Computed values

When LiNbO3 (R3c) is measured, the volume is 10.61 Å³/atom (293 K, diffraction). Within DFT (LDA), LiNbO3 (Pm-3m) is found to have a volume of 11.7 Å³/atom.

hcp Li (-1% uniaxial deformation along [11-20]) was studied in optB88-vdW, where its lowest optical phonon at the zone centre (negative if imaginary) equals 134.6 cm⁻¹.

As measured, Co2Si (Pnma) at ambient pressure has a volume of 10.89 Å³/atom (diffraction). Co2Si (P63/mmc) (at 3 GPa) was studied in MACE-MPA-0 (machine-learned potential), where its volume equals 10.7 Å³/atom.

Within PBE+D3(BJ), CuMgS2 (P-6m2) is found to have a lattice constant a of 3.939 Å, a lattice constant c of 17.25 Å, a density of 3.267 g/cm³ and a mean distance to the nearest neighbour of 2.328 Å.

Within DFT-PBE, InGaPAs (R3m) (-0.75% biaxial strain in the (0001) plane) is found to have an energy relative to the unstrained cell of 1.265 meV/atom and a mean in-plane stress, positive in tension of -1.025 GPa.

Within DFT-r2SCAN, BaSrTi2O6 (I4mm) ((001) biaxial strain, ε = +1.2%) is found to have a volume of 12.6 Å³/atom.

Within AM05, Ba2TiNbO6 (P4/mmm) (under 5 GPa) is found to have a volume of 12.8 Å³/atom.

PbSi7 (I-42m) was studied in DFT (LDA), where its theoretical band gap equals 0.00 eV.

Within DFT-r2SCAN, Ni3CdGe4Se8 (Pm) (remark: doubtful: it includes the strain energy of another functional's geometry) is found to have a formation energy of -0.14 eV/atom.

Within PBE+D3(BJ), Sn2P (I41/amd) (remark: without LO-TO splitting) is found to have a highest zone-center phonon frequency of 246 cm-1.

Within vdW-DF, CrMnP2S6 (C2) ((001) biaxial strain, ε = +1.5%) is found to have a net magnetic moment of 0.82 μB/atom.

Within DFT (LDA), Cs6S2ICl (P-6m2) is found to have a mean electron effective mass of 0.36 m_e.

Within CHGNet 0.3.0 (machine-learned potential), rock-salt SrTe (Fm-3m) (-1.2% biaxial strain in the (111) plane) is found to have an energy relative to the unstrained cell of 0.631 meV/atom and a mean in-plane stress, positive in tension of -0.226 GPa.

PbGeMo2Te6 (R3) (+3% biaxial strain in the (0001) plane) was studied in r2SCAN+rVV10, where its density of states within about 0.2 eV of the Fermi level equals 0.336 states/eV per atom, its spin polarisation near the Fermi level equals 72.73 % and its largest spin moment on one atom equals 2.322 μB.

anduoite (RuAs2) (+1.5% uniaxial deformation along [010]) was studied in SevenNet-0 (machine-learned potential) (remark: without LO-TO splitting), where its highest zone-center phonon frequency equals 225 cm-1.

Experiment gives unstrained LiIO3 (P63) a band gap of 4.43 eV (experimental indirect gap at room temperature). Within DFT-PBE, LiIO3 (P63) (+2% biaxial strain in the (0001) plane, other dimensions held) is found to have a theoretical band gap of 3.73 eV.

Within HSE06@PBE, ordered ZnS0.5Te0.5 (P-4m2) ((001) biaxial strain, ε = -2%) is found to have a theoretical smallest direct gap of 1.669 eV.

Mn2NiZn (P4/mmm) was studied in PET-OMat-S (machine-learned potential), where its volume equals 13.1 Å³/atom.

PtCoNi2Si4 (Pm) was studied in SevenNet-0 (machine-learned potential) (remark: doubtful: it relaxed to a cell whose proportions differ from the given one's by over 8%), where its formation energy equals -0.58 eV/atom.

TiMoN2 (P63/mmc) (at 8 GPa) was studied in DFT-PBEsol, where its density of states within about 0.2 eV of the Fermi level equals 0.581 states/eV per atom.

HgBrI (P-4m2) was studied in PBE+D3(BJ), where its volume equals 36.5 Å³/atom.

Ba2ZrTiO6 (P4/mmm) (+2% (001) biaxial strain, out-of-plane dimension fixed) was studied in DFT-PBE, where its mean electron effective mass equals 0.69 m_e.

In experiments on unstrained LiCrS2 (P-3m1), the volume is 15.57 Å³/atom (diffraction). LiCrS2 (C2/m) ((001) biaxial strain, ε = +1.6%) was studied in MACE-MPA-0 (machine-learned potential), where its volume equals 16.4 Å³/atom.

Ba2ZrSnO6 (Fm-3m) was studied in DFT-PBEsol, where its mean electron effective mass equals 0.46 m_e.

Rh2NiCu (Cm) (-1.5% uniaxial deformation along [100]) was studied in DFT (LDA), where its lattice constant a equals 9.256 Å, its lattice constant b equals 2.640 Å, its lattice constant c equals 4.370 Å, its density equals 11.36 g/cm³, its mean distance to the nearest neighbour equals 2.505 Å and its shortest distance from Cu to its first shell of neighbours equals 2.493 Å.

SnSiO4 (P2) (+3% uniaxial strain along [100], other dimensions held) was studied in DFT-r2SCAN, where its hole mass (harmonic mean over directions) equals 4.818 m_e.

Pb2InTaO6 (I4/m) was studied in LAK, where its hole mass (harmonic mean over directions) equals 1.069 m_e.

Within PET-OMAD-S (machine-learned potential), an atomically thin sheet of GeBi2Te4 (-0.5% in-plane biaxial strain) is found to have a lowest optical phonon at the zone centre (negative if imaginary) of 27.87 cm⁻¹.

Al7P2As5 (R3m) was studied in GFN1-xTB (tight binding), where its volume equals 21.5 Å³/atom.

ordered Hf0.75Zr0.25O2 (P-42m) (+1% uniaxial deformation along [001]) was studied in DFT-PBE, where its mean transverse strain equals -0.094 %.

Within DFT-PBE, Sn2STe (Pm) (-1.5% biaxial strain in the (010) plane) is found to have a volume of 31.0 Å³/atom.

Within DFT-PBE, ScAlAs2 (R-3m) is found to have a formation energy of -0.71 eV/atom.